First-principles data

r2SCAN run on monoclinic SiGe5N8 (Pm), +1.6% biaxial strain in the (001) plane finished: maximum first-shell bond length around silicon = 1.800 Å, ε_zz (z normal to the (001) plane) = -1.276 %
PBEsol run on layered hexagonal aluminum nitride (P6_3/mmc) finished: lowest optical-branch frequency at the BZ center (negative for an imaginary mode) = 271.0 cm⁻¹, direction-averaged optical dielectric constant = 4.666, long-wavelength refractive index n_∞ averaged over polarisation directions = 2.160, extraordinary minus ordinary refractive index = 0.101; vs expt.: AlN (P63mc): electronic permittivity = 4.6; AlN (wurtzite, P63mc): refractive index = 2.15 (300 K, infrared)
LAK run on orthorhombic PtSi (Pnma), +2% uniaxial strain along [100] finished: electronic DOS in a window of about ±0.2 eV centered on the Fermi energy = 0.225 states/eV per atom
SevenNet-l3i5 (machine-learned potential) run on orthorhombic NaYZr2O6 (Pmm2) finished: G_H = 14.78 GPa, VRH Young's modulus = 41.87 GPa, Poisson's ratio (Voigt–Reuss–Hill average) = 0.417, v_L (polycrystal) = 4.961 km/s, speed of sound (shear waves, polycrystal) = 1.875 km/s, Θ_D (elastic) = 254.5 K
GFN1-xTB (tight binding) run on α-silicon nitride finished: calculated bandgap energy = 4.78 eV; vs expt.: optical gap = 5.6 eV (powder, diffuse reflectance edge)
PBE run on HfVO4 (P21), +3% biaxial strain in the (010) plane finished: a = 5.763 Å, b lattice parameter = 4.603 Å, c = 5.802 Å, ρ = 6.911 g/cm3, mean nearest-neighbour (NN) spacing = 1.912 Å, shortest V–neighbor distance in the first coordination shell = 1.782 Å
SCAN run on cubic perovskite CaSnO3 (Pm-3m) finished: calculated minimum direct band gap = 3.594 eV
LDA run on cubic NaAg3Li4S4 (P-43m), +2% biaxial strain in the (001) plane finished: volume per atom = 17.5 Å^3/atom
PBE run on tetragonal Sr2HfRuO6 (P4/mmm) finished: volume per atom = 13.3 Å^3/atom
HSE06 run on monoclinic YSc2InN4 (P2/m) finished: calculated bandgap energy = 1.86 eV
SevenNet-0 (machine-learned potential) run on trigonal La2ScLuO6 (P3m1) finished: formation energy = -3.44 eV/atom
PBE+D3(BJ) run on orthorhombic CdSSe4 (Pmn2_1), -1.6% uniaxial strain along [100] finished: calculated minimum direct band gap = 0.563 eV
PBE run on CsCl-type CoFe finished: volume per atom = 11.6 Å^3/atom; vs expt.: volume = 11.66 Å³/atom (diffraction)
MACE-MPA-0 (machine-learned potential) run on rhombohedral AlBiSc2O6 (R32) finished: formation energy = -2.74 eV/atom
PBE run on Ir (iridium), at 3 GPa finished: a = 3.863 Å, ρ = 22.16 g/cm3, mean nearest-neighbour (NN) spacing = 2.731 Å, shortest Ir–neighbor distance in the first coordination shell = 2.731 Å, maximum first-shell bond length around iridium = 2.731 Å, volume change = -0.838 %; vs expt.: Ir (fcc, Fm-3m) at ambient pressure: a = 3.82 Å, density = 22550 kg/m³, or 22.55 g/cm³
SevenNet-0 (machine-learned potential) run on tetragonal Bi2O2Se (bismuth oxyselenide) (I4/mmm) finished: bulk elastic modulus = 76 GPa
PBE run on HfMo3N4 (P2/m), -3% biaxial strain in the (001) plane finished: volume per atom = 10.0 Å^3/atom
PBE run on Bi2InSbTe6, freestanding sheet (remark: doubtful) finished: ionization potential = 5.25 eV
rev-vdW-DF2 run on CuGe2SnO5 (P3m1), +1.5% uniaxial strain along [1-100] finished: mean transverse strain ε_trans = -0.630 %
PBE run on Li2CdSrH6 (P4/mmm) finished: volume per atom = 10.0 Å^3/atom
LDA run on Al2Cu (C2/m) finished: volume per atom = 13.8 Å^3/atom; vs expt.: Al2Cu (I4/mcm): volume = 14.96 Å³/atom (diffraction)
PBE run on orthorhombic nickel germanide (Pnma) finished: volume per atom = 13.7 Å^3/atom; vs expt.: volume = 13.40 Å³/atom (diffraction)
LDA run on orthorhombic NbMoRuCo (Pmmm), +0.5% biaxial strain in the (100) plane finished: volume per atom = 13.8 Å^3/atom
PBE run on tetragonal ZrO2 (zirconium dioxide) (P4_2/nmc), +1.12% shear strain between [110] and [001] (remark: doubtful) finished: hole effective mass (harmonic mean over directions) = 1.472 m_e
HSE06@PBE run on InTe (P63/mmc), -0.8% uniaxial strain along [11-20] finished: calculated bandgap energy = 0.71 eV; vs expt.: InTe (P63/mmc): band gap = 2.1 eV (film, 1 layer, scanning tunnelling spectroscopy)
PET-OMAD-S (machine-learned potential) run on rhombohedral Hf5Al2C3 (R-3m) (remark: without LO-TO splitting) finished: highest phonon wavenumber at q = 0 (without LO–TO splitting) = 604 cm⁻¹
Tersoff (force field) run on cubic Ge (germanium) (Ia-3) finished: G_H = 37.67 GPa, VRH Young's modulus = 96.28 GPa, relative total energy (P63/mmc phase taken as zero) = 262.9 meV per atom; vs expt.: Ge (Fd-3m): shear modulus = 55.3 GPa, Young's modulus = 133 GPa (single crystal, 298 K, whisker, along its axis)
BLYP run on Cd3ZnN (Pm-3m) (remark: without LO-TO splitting) finished: highest phonon wavenumber at q = 0 (without LO–TO splitting) = 355 cm⁻¹
vdW-DF-cx run on RbW2O6 (Fm-3m), +3% biaxial strain in the (001) plane finished: electronic DOS in a window of about ±0.2 eV centered on the Fermi energy = 0.158 states/eV per atom, strain energy = 39.71 meV per atom, average in-plane stress (tensile positive) = 14.99 GPa
PBEsol run on hexagonal YNi2Al3 (P6/mmm), -4.5% biaxial strain in the (11-20) plane finished: a = 8.725 Å, c = 3.853 Å, ρ = 5.420 g/cm3, mean nearest-neighbour (NN) spacing = 2.469 Å, shortest Ni–neighbor distance in the first coordination shell = 2.354 Å, maximum first-shell bond length around nickel = 2.513 Å; vs expt.: unstrained YNi2Al3 (HoNi2.6Ga2.4 type, P6/mmm): a = 9.02, c = 4.07 Å
TPSS run on trigonal YScInN3 (P3m1) finished: volume per atom = 13.0 Å^3/atom
PBEsol run on monoclinic ZrHfSiGe (Pm), on the lattice of ZrTiSiGe finished: mean nearest-neighbour (NN) spacing = 2.566 Å, mean distance d_avg of the 7 nearest atoms from the Hf site = 2.717 Å